Calculated properties

* SnWO5 (Cm, monoclinic): PBEsol elastic Debye temperature 422.5 K
* hcp Y: PBEsol density of states within about 0.2 eV of the Fermi level 1.942 states/eV per atom, mean Fermi velocity 2.775 10⁵ m/s
* AlP (Pa-3, cubic): PBEsol volume 18.6 Å³ per atom
* fcc Pt: PBE bulk modulus 246 GPa; vs experiment: bulk modulus = 282.7 GPa (fcc, 298 K, derived from single-crystal elastic constants)
* SrPbF4 (R-3m, rhombohedral), (0001) biaxial strain, ε∥ = +2%, ε⊥ = 0: HSE06@PBE calculated smallest direct gap 6.349 eV
* Sn2CGe (Pmm2, orthorhombic): PBEsol+D3 (remark: doubtful) density of states within about 0.2 eV of the Fermi level 0.282 states/eV per atom, mean Fermi velocity 7.764 10⁵ m/s
* ZnMgSSe (P3m1, trigonal), under 1.5 GPa pressure: r2SCAN volume 22.2 Å³ per atom
* Ti2S3Se, sheet, in the unit cell of Hf2S3Se: r2SCAN (remark: doubtful: the cells may differ in a second way, such as a distortion that only some of them made, so their differences needn't come from the stated change) ionization energy 6.41 eV
* Pd2Ag3Cu2Ga (Pmmm, orthorhombic): PET-OMat-S (machine-learned potential) lowest optical phonon at the zone centre (negative if imaginary) 71.49 cm⁻¹
* Ni8GeSi7 (Pm): PBE (remark: without LO-TO splitting) highest zone-center phonon 393 cm⁻¹
* KBiO2 (R-3m, rhombohedral): PBE+D4 electron effective mass 0.34 electron masses
* GaAl2Sb3 (Imm2, orthorhombic): PBE0@PBE calculated band gap 1.94 eV
* LiRuCd2 (Fm-3m, cubic): r2SCAN mean Fermi velocity 4.657 10⁵ m/s
* SiO2 (P6422): LDA calculated band gap 5.47 eV; vs experiment: SiO2 (amorphous): band gap = 8.8 eV (photoconductivity threshold taken as the gap)
* CuO (P63/mmc, hexagonal), under 2.5 GPa pressure: PBEsol lattice constant a 3.172 Å, lattice constant c 16.13 Å, density 5.638 g/cm³, mean distance to the nearest neighbour 1.833 Å, mean distance from the O site to its first shell of neighbours 2.096 Å; vs experiment: CuO (tenorite, C2/c) at ambient pressure: density = 6.4 g/cm³
* Nb3Mo3Co7 (R3m, rhombohedral): r2SCAN density of states within about 0.4 eV of the Fermi level 1.130 states/eV per atom
* In2GaAlO4 (P-31m), -1% biaxial strain in the (0001) plane: PBE lattice constant a 5.122 Å, lattice constant c 13.17 Å, density 6.497 g/cm³, mean distance to the nearest neighbour 2.039 Å, shortest distance from In to its first shell of neighbours 2.289 Å, longest distance from In to its first shell of neighbours 2.292 Å
* TaNb4CrN6 (P3m1, trigonal): vdW-DF-cx volume 10.3 Å³ per atom
* rock-salt ScP (Fm-3m, cubic), under 8 GPa pressure: PBE density of states within about 0.2 eV of the Fermi level 0.129 states/eV per atom
* TiO2 (Fd-3m, cubic): WC volume 24.1 Å³ per atom; vs experiment: TiO2 (P42/mnm): volume = 10.38 Å³/atom (diffraction)
* Al4N3P (P-43m): PET-OMAD-S (machine-learned potential) lowest optical phonon at the zone centre (negative if imaginary) 212.8 cm⁻¹
* MnTe (P63/mmc), +2.25% shear strain between [0001] and [1-100]: PBEsol mean distance to the nearest neighbour 2.756 Å, shortest distance from Mn to its first shell of neighbours 2.753 Å
* PdSb (Fm-3m, cubic): MACE-MPA-0 (machine-learned potential) formation energy -0.25 eV per atom
* BaPb3Al2Ta2O12 (I4mm, tetragonal): PBEsol (remark: doubtful) hole mass (harmonic mean over directions) 0.899 m_e